Calculated properties

Task: estimate the DFT-PBEsol result for CaCu<sub>2</sub>SiS<sub>4</sub> in I-42m.
Answer: mean atomic volume 19.2 Å³/atom

Task: estimate the MACE-MPA-0 (machine-learned potential) result for orthorhombic MgSiN2 in Pna21 (+1.2% uniaxial strain along [100]).
Answer: mean atomic volume 10.9 Å³/atom

Q: What does DFT (LDA) give for La<sub>2</sub>PdCuGe<sub>2</sub> in P-6m2 (at a pressure of 6 GPa)?
A: The mean atomic volume is 20.1 Å³/atom.

Task: estimate the DFT-PBEsol result for InGa2Zn in Pmmm.
Answer: mean atomic volume 19.0 Å³/atom

Q: What does SG4 give for Rh<sub>2</sub>Cu<sub>3</sub> in R-3m (under biaxial strain of +1% in the (0001) plane)?
A: The mean atomic volume is 12.6 Å³/atom.

Task: estimate the PET-OMAD-S (machine-learned potential) result for In<sub>2</sub>AlSb<sub>3</sub> in Imm2.
Answer: mean atomic volume 32.6 Å³/atom

Task: estimate the r2SCAN+rVV10 result for Ba2NiPdO6 in P-3m1.
Answer: mean atomic volume 13.8 Å³/atom

Q: What does DFT (LDA) give for hexagonal potassium bismuthide in P6<sub>3</sub>/mmc?
A: The mean atomic volume is 41.0 Å³/atom.
In experiments on it, the volume is 45.17 Å³/atom (diffraction).

Q: What does DFT-HSE06 give for Hf<sub>2</sub>GePtS<sub>8</sub> in C2/m?
A: The mean atomic volume is 21.6 Å³/atom.

Q: What does DFT-PBEsol give for La4Hf in R-3m (at 2 GPa)?
A: The mean atomic volume is 28.8 Å³/atom.

Q: What does DFT-r2SCAN give for SrS<sub>2</sub> (strontium disulfide) in I4/mcm (at a pressure of 4.5 GPa)?
A: The mean atomic volume is 22.4 Å³/atom.

Task: estimate the HISS result for hexagonal Mn<sub>3</sub>Ge (remark: doubtful).
Answer: mean atomic volume 17.2 Å³/atom